Simulation summary

Task: estimate the r2SCAN+rVV10 result for a magnesium-on-manganese substitution (Mg_{Mn}) (6-fold site) in Cr3Mn3Te8 (R-3m) (substituted fraction x = 1/6).
Answer: substitution energy -0.62 eV

Q: What does r²SCAN give for a cobalt-on-iridium substitution (Co_{Ir}) in Ti2IrAl3 (P63/mmc) (substituted fraction x = 1/6)?
A: The lattice constant a is 5.137 Å, the lattice constant c is 8.075 Å, the mean distance from the doped site to its 6 nearest neighbours is 2.470 Å and the change in volume per atom is -0.773 %.

Q: What does SevenNet-0 (machine-learned potential) give for Y3ScAl4 (Im-3m)?
A: The bulk modulus is 66 GPa.

Q: What does r²SCAN give for a germanium-on-antimony substitution (Ge_{Sb}) in Ba6PtSb2 (P31m) (substituted fraction x = 1/6)?
A: The substitution energy is 1.30 eV.

Q: What does vdW-DF3-opt2 give for Ca4LaSe5 (I4/mmm)?
A: The density of states within about 0.4 eV of the Fermi level is 0.190 states/eV per atom.

Q: What does r2SCAN+SOC give for a PdCuAl2(110) slab (Fm-3m) (slab thickness = 10.6 Å) (remark: doubtful: it includes the strain energy of another functional's geometry)?
A: The surface energy is 1.24 J/m2.

Task: estimate the DSH result for Fe substituting for Zn in wurtzite ZnTe (P63mc) (1 in 18) (remark: doubtful).
Answer: calculated widest gap near the Fermi level 2.573 eV and calculated gap between filled and empty levels 2.573 eV
In the lab, ZnTe (P63mc) shows a band gap of 2.3 eV (nanostructure, micro-photoluminescence of single nanowires at room temperature).

Q: What does SG4 give for a neutral germanium vacancy (V_{Ge}) (6-fold site) in SrNiGe3 (I4mm) (25-atom supercell, referenced to the pure elements) (remark: doubtful: it includes the strain energy of another functional's geometry)?
A: The formation energy is 1.86 eV.

Task: estimate the GGA-PBEsol result for a neutral H interstitial in Ti4MoSi3 (Cmmm) (32-atom cell).
Answer: density of states within about 0.4 eV of the Fermi level 0.754 states/eV per atom

Task: estimate the r²SCAN result for a neutral Na vacancy in NaY2AgSe4 (P2/m) (32-atom cell, from the pure elements).
Answer: formation energy 3.22 eV

Task: estimate the HSE result for an YHf2N3(11-20) slab (P-3m1) (slab thickness = 6.5 Å).
Answer: work function 3.01 eV

Q: What does r²SCAN give for a neutral palladium vacancy (V_{Pd}) (12-fold site) in La2Pd5Ge2 (P4/mmm) (supercell of 36 atoms)?
A: The density of states within about 0.4 eV of the Fermi level is 0.444 states/eV per atom.

Task: estimate the HSE result for a CoAu2AgIn(11-20) slab (P3m1) (slab thickness = 4.3 Å) (remark: doubtful: it includes the strain energy of another functional's geometry).
Answer: surface energy 0.71 J/m2

Q: What does HSE give for a Cd5SSe3Te(11-20) slab (R3m) (slab thickness = 4.3 Å)?
A: The mean distance to the nearest neighbour is 2.564 Å, the distance between the film's outermost nuclei is 3.114 Å and the shortest distance between two atoms is 2.458 Å.

Q: What does BEEF-vdW give for a neutral gallium vacancy (V_{Ga}) in ordered In0.75Ga0.25As (Pmm2) (supercell of 32 atoms)?
A: The calculated gap between filled and empty levels is 0.000 eV.

Q: What does HSE give for Cs2CaSe2 (C2/c)?
A: The calculated widest gap near the Fermi level is 3.046 eV and the calculated gap between filled and empty levels is 3.046 eV.

Q: What does HSE give for ZnSe (zinc(II) selenide) (R3m)?
A: The calculated smallest direct gap is 2.353 eV.
Experiment gives ZnSe (F-43m) a band gap of 2.7 eV (bulk).

Task: estimate the HSE result for a chlorine-on-tellurium substitution (Cl_{Te}) (next to 4 Cd) in ordered Cd0.6Hg0.4Te (Cm) (substituted fraction x = 1/15) (remark: doubtful: it includes the strain energy of another functional's geometry).
Answer: substitution energy 0.45 eV

Q: What does HSE give for a neutral rhodium vacancy (V_{Rh}) (site 3 of 3) in La2Rh4AlGe3 (P-4m2) (supercell of 30 atoms)?
A: The density of states within about 0.4 eV of the Fermi level is 0.455 states/eV per atom.

Task: estimate the MACE-MPA-0 (machine-learned potential) result for Ti2V2Mn (I4/mmm).
Answer: shear modulus (Hill average) 41.94 GPa, Young's modulus (Hill average) 114.0 GPa, elastic constant C11 221.4 GPa, elastic constant C12 80.60 GPa, elastic constant C13 90.23 GPa and elastic constant C33 248.3 GPa

Q: What does HSE give for the (010) surface of InSb2Se (P-1) (13.9 Å film)?
A: The ionization energy is 5.11 eV.

Task: estimate the GGA-PBEsol result for a Co3PtCu3(11-20) slab (R3m) (slab thickness = 6.4 Å).
Answer: work function 4.75 eV

Task: estimate the GGA-PBEsol result for a Sc3AuIn2(101) slab (P4/mmm) (slab thickness = 12.7 Å).
Answer: surface energy 1.40 J/m2

Q: What does HISS give for a ScHfCo2(110) slab (P4/mmm) (slab thickness = 4.4 Å)?
A: The net magnetic moment is 0.34 μB/atom.

Q: What does rev-vdW-DF2 give for a BaSrPt(11-20) slab (P3m1) (slab thickness = 4.4 Å)?
A: The electron affinity is 2.44 eV.

Task: estimate the HSE result for a TiTa(100) slab (Cmmm) (slab thickness = 6.9 Å) (remark: doubtful: the cells may differ in a second way, such as a distortion that only some of them made, so their differences needn't come from the stated change).
Answer: density of states within about 0.2 eV of the Fermi level 1.338 states/eV per atom

Q: What does AM05 give for a palladium-on-tin substitution (Pd_{Sn}) in Sr2SnO4 (distrontium stannate) (P42/ncm) (substituted fraction x = 1/4) (remark: doubtful: it includes the strain energy of another functional's geometry)?
A: The substitution energy is 4.17 eV.

Task: estimate the GGA-PBEsol result for a neutral O interstitial in Ta4VN5 (P-6m2) (40-atom cell).
Answer: density of states within about 0.4 eV of the Fermi level 0.136 states/eV per atom

Task: estimate the r²SCAN result for the neutral tellurium self-interstitial (Te_{i}) in TiSn3S6Te2 (P3m1) (supercell of 36 atoms) (remark: doubtful: the cells may differ in a second way, such as a distortion that only some of them made, so their differences needn't come from the stated change).
Answer: density of states within about 0.4 eV of the Fermi level 0.355 states/eV per atom

Task: estimate the AM05 result for a molybdenum-on-niobium substitution (Mo_{Nb}) in Hf2NbWC4 (P-1) (substituted fraction x = 1/4).
Answer: density of states within about 0.4 eV of the Fermi level 0.298 states/eV per atom

Task: estimate the DD-r2SCANH result for a neutral fluorine vacancy (V_{F}) in Ba2OFAt (C2/m) (supercell of 30 atoms).
Answer: calculated widest gap near the Fermi level 3.119 eV, calculated gap between filled and empty levels 1.721 eV, net spin moment of the cell 1 μB and largest spin moment on one atom 0.037 μB

Task: estimate the GGA-PBEsol result for MnNiGe (Pnma).
Answer: formation energy -0.27 eV/atom